Computed values

CsCdBr3 (space group Pm-3m), on the lattice of CsPbBr3 | GLLB-SC | calculated band gap: 1.66 eV [experiment: unstrained CsCdBr3 (P63/mmc): optical gap 4.1 eV (experimental value quoted from earlier work)]
InAl$_{3}$C$_{3}$ (space group P$\bar{6}$m2), +0.75% strain applied along the [1$\bar{1}$00] axis | DFT-PBE | calculated band gap: 0.00 eV
MgZnO2 (space group P-4m2) | HSE06@PBE | calculated band gap: 3.60 eV [experiment: Mg0.5Zn0.5O (alloy): band gap 4.5 eV (film, metastable solid solution)]
ZrTiCu2 (space group Cm), -0.5% uniaxial strain along [001] | DFT (LDA) | calculated band gap: 0.00 eV
β-MgCl2 (space group P-3m1) | HSE06@PBE | calculated band gap: 6.92 eV [experiment: MgCl2 (R-3m): band gap 9.2 eV]
YGa2AlN4 (space group Pm), +1.6% uniaxial strain along [100], other dimensions held | HSE06@PBE | calculated band gap: 2.54 eV
In$_{2}$AlP$_{2}$Sb (space group I$\bar{4}$m2), +1.5% equibiaxial strain in (001) | DFT (LDA) (remark: doubtful: the gap is so narrow that the bands may be crossed or inverted) | calculated band gap: 0.08 eV
GeSi$_{2}$N$_{4}$ (space group P2$_{1}$/m) | HSE06@PBE | calculated band gap: 5.00 eV
Sc$_{2}$GeSnO$_{7}$ (space group Cm) | DFT (r2SCAN) | calculated band gap: 4.21 eV
wurtzite CdS (space group P63mc) | GW (G₀W₀@PBE) | calculated band gap: 1.87 eV [experiment: band gap 2.42 eV (bulk)]
Ge-III | hybrid DFT (HSE06) | calculated band gap: 1.01 eV
Sc$_{5}$YN$_{6}$ (space group C2/m) | hybrid DFT (HSE06) | calculated band gap: 0.94 eV
LaScAl2O6 (space group P4/mmm) | DFT-PBE | calculated band gap: 1.95 eV
In2Cu3Sn2 (space group C2/m) | WC | calculated band gap: 0.00 eV
GeSi$_{2}$O$_{6}$ (space group C222) | HSEsol | calculated band gap: 6.47 eV
MgZnSSe (space group Pmm2) | DFT-PBE | calculated band gap: 1.97 eV
Ag$_{2}$GaAlO$_{4}$ (space group P$\bar{6}$m2), -0.8% equibiaxial strain in (10$\bar{1}$0) | DFT-PBE | calculated band gap: 0.95 eV
HfTiGe$_{2}$ (space group Amm2), +3% equibiaxial strain in (001) | DFT-PBE | calculated band gap: 0.00 eV
TlBiSe$_{2}$ (space group R$\bar{3}$m), -1% equibiaxial strain in (0001) | r²SCAN+rVV10 | calculated band gap: 0.40 eV
anatase-type ZrO$_{2}$ (space group I4$_{1}$/amd), +1% strain applied along the [001] axis | GW (G₀W₀@PBE) | calculated band gap: 5.70 eV [experiment: unstrained ZrO2 (P21/c): band gap 5.5 eV]
MoW (space group Cmm2), constrained to the TaW lattice | DFT-PBEsol | calculated band gap: 0.00 eV
high quartz (SiO$_{2}$) | DFT (r2SCAN) | calculated band gap: 6.21 eV [experiment: SiO2 (phase not stated): band gap 9.0 eV (300 K)]
ZnSi$_{2}$O$_{5}$ (space group Cmcm) | DFT-PBEsol | calculated band gap: 3.66 eV
Na$_{2}$H$_{2}$SbI (space group Pm) | MS2 | calculated band gap: 0.80 eV